{"formula": "HfTa2W2C5", "sg": "Imm2", "case": "+2.4% uniaxial strain along [010], other dimensions held", "xc": "DFT-PBEsol", "calculated Eg [eV]": 0.00}
{"formula": "perovskite NiKF3", "case": "ε_biax = +1.6% in the (001) plane, all other strains zero", "xc": "DFT-HSE06", "remark": "doubtful", "calculated Eg [eV]": 0.00, "measured": "unstrained NiKF3 (cubic perovskite, Pm-3m): band gap 6.2 eV (approximate value)"}
{"formula": "β-GaS", "sg": "P63/mmc", "case": "+1.5% uniaxial strain along [1-100]", "xc": "PET-OMAD-S+D3(BJ) (machine-learned potential)", "atomic volume [Å^3/atom]": 20.4, "measured": "unstrained GaS (P63/mmc): volume 21.57 Å³/atom (diffraction)"}
{"formula": "WO3", "sg": "P4/nmm", "xc": "DFT-PBEsol", "remark": "doubtful", "conduction-band effective mass [m0]": 0.24, "measured": "WO3 (P21/c): electron mass 0.9 m_e (298 K, approximate value)"}